Br1 Cr1 Li1 N1 in P-6m2, no. 187 (under 4 GPa) was studied in PBE+D3(BJ), where its calculated band gap equals 0.0 eV.
Within PBE+D3(BJ), Ga2 Li2 Se3 Te1 in R3m, no. 160 (in the In2Ga2Se3Te lattice) is found to have a calculated band gap of 0.0 eV.
Within GGA-PBE, a sheet of WSe2 (on the lattice of WS2) is found to have a calculated band gap of 1.5 eV.
Within PBE+D3(BJ), InGa3Se4 in P3m1 (-2.4% uniaxial strain along [11-20]) is found to have a calculated band gap of 0.7 eV.
Within GGA-PBE, orthorhombic nickel monosilicide in Pnma, no. 62 (-1.5% biaxial (100) strain at constant perpendicular cell length) is found to have a calculated band gap of 0.0 eV. Experimentally, unstrained NiSi (Pnma) has a band gap of 0 eV (a metal, no gap).
Within r2SCAN+rVV10, Br3 Ca2 P1 Sn1 in P4/mmm, no. 123 ([100] axis strained uniaxially by +1.5%) is found to have a calculated band gap of 0.0 eV.
Within GGA-PBEsol, Hf1 Mo1 N2 in P3m1, no. 156 (-2.4% biaxial (0001) strain at constant perpendicular cell length) is found to have a calculated band gap of 0.0 eV.
Within GGA-PBE, Mo2 S1 Se3 in P3m1, no. 156 is found to have a calculated band gap of 0.7 eV.